Computed values

compound, symmetry, system, theory, remark, result, experiment
TiSnS2Se2, P-3m1, -, HSE06+D3(BJ), -, electron effective mass 0.64 m0, -
anti-ReO3 copper(I) nitride, -, (110)-plane biaxial strain: +2.4%, DFT-PBEsol, without LO-TO splitting, highest Γ-point phonon frequency 689 cm-1, "Cu3N (cubic anti-ReO3, Pm-3m): highest zone-centre phonon = 629.1 cm⁻¹ (film, FTIR reflectivity and transmissivity)"
CaLaPTe, R3m, -, DFT (LDA), -, hole effective mass mh* harmonically averaged over directions 0.363 m0, -
Si3GeTe4I4, P1, "-2.25% biaxial strain in the (010) plane, other dimensions held", PET-OMat-S+D3(BJ) (machine-learned potential), without LO-TO splitting, highest Γ-point phonon frequency 472 cm-1, -
ZrTeS4, P2/m, +3.6% shear strain between [100] and [010], DFT (LDA), -, lowest ω_opt(Γ) (< 0 if imaginary) 55.05 cm-1, -
tetragonal VIn2F4, I4/mmm, -, DFT-PBEsol, -, lowest ω_opt(Γ) (< 0 if imaginary) -36.02 cm-1, -
trigonal CsCdBiBr6, P312, -, SOGGA, -, cell volume per atom 40.3 Å3/atom, -
trigonal NbZrC, P3m1, -, DFT-HSE06, -, calculated energy band gap 0.00 eV, -